Simulation summary

We ran DFT (LDA) on wurtzite GaN with Zn on 8.33% of the cation sites and Si on 8.33% of the cation sites (stress-free, one quasi-random Ga40Zn4Si4N48 cell) (remark: not checked against measurements) and found that its unit-cell edge length a is 3.138 angstrom and its c is 5.123 angstrom. When polar o-HfO2 with 6.25% of the cations replaced by Ce ((001) film at -2% biaxial strain, one quasi-random Hf30Ce2O64 cell) is calculated with DFT-PBEsol (remark: not checked against measurements), the unit-cell edge length a is 5.142 angstrom, the cell length b is 4.944 angstrom and the c is 5.143 angstrom. We ran DFT-r2SCAN on calcium-doped Hf0.5Zr0.5O2 in the polar Pca2_1 phase, Ca on 3.12% of cation sites with compensating V_O on 1.56% of O sites ((001) film at +1% biaxial strain, one quasi-random Zr16Hf15CaO63 cell) (remark: not checked against measurements) and found that its unit-cell edge length a is 5.322 angstrom, its cell length b is 5.106 angstrom and its c is 5.068 angstrom. We ran r2SCAN+rVV10 on wurtzite Al0.67Sc0.33N with Y on 8.33% of the cation sites ((0001) film at +2% biaxial strain, one quasi-random Al28Sc16Y4N48 cell) (remark: not checked against measurements) and found that its unit-cell edge length a is 3.393 angstrom and its c is 4.874 angstrom. When Lu-doped layered hexagonal Ga0.75Sc0.25N (8.33% of cation sites, layers held flat) (stress-free, one quasi-random Ga32Sc12Lu4N48 cell) is calculated with r2SCAN+rVV10 (remark: not checked against measurements), the unit-cell edge length a is 3.464 angstrom and the c is 4.583 angstrom. When antimony-doped HfO2 in the polar Pca2_1 phase, Sb on 18.8% of cation sites with compensating V_O on 4.69% of O sites (stress-free, one quasi-random Hf26Sb6O61 cell) is calculated with r2SCAN+rVV10 (remark: not checked against measurements), the unit-cell edge length a is 5.312 angstrom, the cell length b is 5.064 angstrom and the c is 5.104 angstrom. In experiments on AlCY3 (Pm-3m), a = 4.89 Å (perovskite). When antiperovskite AlCY3 is calculated with DFT-r2SCAN, the lattice parameter along the a axis is 4.887 angstrom. We ran DFT-r2SCAN on wurtzite GaN with Be on 16.7% of the cation sites and Ti on 16.7% of the cation sites (stress-free, one quasi-random Ga32Be8Ti8N48 cell) (remark: not checked against measurements) and found that its unit-cell edge length a is 3.152 angstrom and its c is 5.068 angstrom. We ran r2SCAN+rVV10 on wz-ZnO with a cation-site Mg concentration of 33.3% ((0001) film at +3% biaxial strain, one quasi-random Zn32Mg16O48 cell) (remark: not checked against measurements) and found that its unit-cell edge length a is 3.336 angstrom and its c is 4.951 angstrom. We ran r2SCAN+rVV10 on barium-doped Hf0.5Zr0.5O2 in the polar Pca2_1 phase, Ba on 3.12% of cation sites with compensating V_O on 1.56% of O sites ((111) film at -2% biaxial strain, one quasi-random Zr16Hf15BaO63 cell) (remark: not checked against measurements) and found that its unit-cell edge length a is 5.225 angstrom, its cell length b is 5.007 angstrom and its c is 5.051 angstrom. When Pca2₁ HfO2 with 6.25% Sr on cation sites and compensating vacancies on 3.12% of O sites, dopants filling adjacent cation planes perpendicular to the b axis in turn (stress-free, Hf30Sr2O62 cell) is calculated with DFT-r2SCAN (remark: not checked against measurements), the unit-cell edge length a is 5.276 angstrom, the cell length b is 5.039 angstrom and the c is 5.109 angstrom. When a superlattice of alternating (111) layers of perovskite SrTiO3 and SrHfO3 (1 and 3 cation planes in turn, stress-free, space group P21/c, pseudocubic axes a ≤ b ≤ c) is calculated with r2SCAN+rVV10 (remark: not checked against measurements), the unit-cell edge length a is 4.025 angstrom, the unit-cell dimension b is 4.037 angstrom, the lattice constant c is 4.037 angstrom, the V_cell/Z is 65.59 Å3 and the average cation–anion–cation bond angle between linked octahedra is 160.4 deg. We ran DFT-PBEsol on wz-AlN with a cation-site In concentration of 16.7% ((0001) film at +3% biaxial strain, one quasi-random Al40In8N48 cell) (remark: not checked against measurements) and found that its unit-cell edge length a is 3.274 angstrom and its c is 5.012 angstrom. We ran r2SCAN+rVV10 on rutile TiO2 with 2 Ti replaced by Sc and 2 O by Cl in a supercell of 8 formula units (lowest arrangement found, stress-free, space group Imma, the ideal rutile cell's axes a ≤ b) (remark: not checked against measurements) and found that its unit-cell edge length a is 4.799 angstrom, its unit-cell dimension b is 4.799 angstrom, its lattice constant c is 3.087 angstrom, its V_cell/Z is 35.32 Å3 and its max. cell-angle deviation from 90° is 6.5 deg. When rock salt ZnO with In on 4.17% of the cation sites and compensating vacancies on 2.08% of the cation sites (stress-free, one quasi-random Zn45In2O48 cell) is calculated with DFT-PBEsol (remark: not checked against measurements), the unit-cell edge length a is 4.279 angstrom. When cubic zinc-blende ZnO with 8.33% of the cations substituted by Cd (stress-free, one quasi-random Zn44Cd4O48 cell) is calculated with r2SCAN+rVV10 (remark: not checked against measurements), the unit-cell edge length a is 4.579 angstrom. We ran RPBE on germanium(II) telluride (R3m) (polar rhombohedral structure) and found that its lattice parameter along the a axis is 4.261 angstrom and its lattice constant c is 11.350 angstrom. In the lab, Cu5Y (P6/mmm) shows a = 5.005, c = 4.097 Å (diffraction). We ran DFT-r2SCAN on CaCu5-type Cu5Y and found that its lattice parameter along the a axis is 4.9943 angstrom and its lattice constant c is 4.0368 angstrom. When yttrium-doped ZrO2 in the polar Pca2_1 phase, Y on 12.5% of cation sites with compensating V_O on 3.12% of O sites (stress-free, one quasi-random Zr28Y4O62 cell) is calculated with DFT-HSE06 (remark: not checked against measurements; a more distorted form of the stress-free polar phase is lower), the unit-cell edge length a is 5.281 angstrom, the cell length b is 5.098 angstrom and the c is 5.150 angstrom. When layered hexagonal Al0.75Sc0.25N (layers constrained to be planar) doped with 18.8% Mg on the cation sublattice and charge-compensated by 6.25% vacancies on the N sublattice (stress-free, one quasi-random Al27Sc12Mg9N45 cell) is calculated with DFT-r2SCAN (remark: not checked against measurements), the unit-cell edge length a is 3.457 angstrom and the c is 4.298 angstrom. When moly disulfide (P63/mmc) (2H polytype) is calculated with rev-vdW-DF2, the lattice parameter along the a axis is 3.169 angstrom and the lattice constant c is 12.362 angstrom. When polar o-HfO2 with 12.5% of the cations replaced by Ce ((001) film at +2% biaxial strain, one quasi-random Hf28Ce4O64 cell) is calculated with r2SCAN+rVV10 (remark: not checked against measurements), the unit-cell edge length a is 5.378 angstrom, the cell length b is 5.174 angstrom and the c is 5.043 angstrom. We ran DFT-r2SCAN on wz-ZnO with a cation-site Mg concentration of 66.7% ((0001) film at -1% biaxial strain, one quasi-random Mg32Zn16O48 cell) (remark: not checked against measurements) and found that its unit-cell edge length a is 3.230 angstrom and its c is 5.179 angstrom. We ran DFT-r2SCAN on wz-Al0.83Sc0.17N with a cation-site In concentration of 12.5% (stress-free, one quasi-random Al34Sc8In6N48 cell) (remark: not checked against measurements) and found that its unit-cell edge length a is 3.233 angstrom and its c is 5.114 angstrom. When Mg/Zr co-doped zinc-blende AlN (8.33% Mg and 8.33% Zr, as fractions of cation sites) (stress-free, one quasi-random Al40Mg4Zr4N48 cell) is calculated with DFT (LDA) (remark: not checked against measurements), the unit-cell edge length a is 4.417 angstrom. We ran DFT-PBEsol on a (001) rs-SrO/rs-BaO SL (2 and 2 cation planes in turn, stress-free, space group P4/nmm, pseudocubic axes a ≤ b) (remark: not checked against measurements) and found that its unit-cell edge length a is 5.319 angstrom, its unit-cell dimension b is 5.319 angstrom, its lattice constant c is 5.335 angstrom and its V_cell/Z is 37.74 Å3. As measured, PdBi (P63/mmc) has a = 4.23, c = 5.69 Å (diffraction). We ran RPBE on PdBi (P63/mmc) and found that its lattice parameter along the a axis is 4.355 angstrom and its lattice constant c is 5.826 angstrom. When La-doped layered hexagonal AlN (25% of cation sites, layers held flat) (stress-free, one quasi-random Al36La12N48 cell) is calculated with DFT-r2SCAN (remark: not checked against measurements), the unit-cell edge length a is 3.508 angstrom and the c is 4.741 angstrom. When anatase TiO2 with 2 Ti replaced by Te in a supercell of 8 formula units (one quasi-random cell, stress-free, space group P-1, the ideal anatase cell's axes a ≤ b) is calculated with DFT (LDA) (remark: not checked against measurements), the unit-cell edge length a is 3.738 angstrom, the unit-cell dimension b is 3.812 angstrom, the lattice constant c is 10.670 angstrom, the V_cell/Z is 37.59 Å3 and the max. cell-angle deviation from 90° is 6.4 deg. Experiment gives Cu (Fm-3m) a = 3.603 Å (fcc, not marked as room temperature, probably low temperature). When fcc copper is calculated with DFT-r2SCAN, the lattice parameter along the a axis is 3.5757 angstrom. When L10 CdPt is calculated with RPBE, the lattice parameter along the a axis is 3.0312 angstrom and the lattice constant c is 3.9171 angstrom. We ran r2SCAN+rVV10 on lanthanum-doped HfO2 in the polar Pca2_1 phase, La on 6.25% of cation sites with compensating V_O on 1.56% of O sites ((001) film at +2% biaxial strain, one quasi-random Hf30La2O63 cell) (remark: not checked against measurements) and found that its unit-cell edge length a is 5.369 angstrom, its cell length b is 5.144 angstrom and its c is 5.033 angstrom.